Compound  Symmetry  System  Functional  V/N [A^3/atom]  expt.
hexagonal KHgAs  No. 186  -  DFT (PBEsol)  33  KHgAs (P63/mmc): volume = 29.24 Å³/atom (diffraction)
rutile ZnF2  P42/mnm  -  PBE+U  12  volume = 11.56 Å³/atom (diffraction)
wurtzite copper(I) iodide  No. 186  -  GFN1-xTB (tight binding)  30  volume = 28.51 Å³/atom (diffraction)
orthorhombic Pb2TiSnO6  No. 25  -1% equibiaxial strain in (100)  DFT (PBEsol)  13  -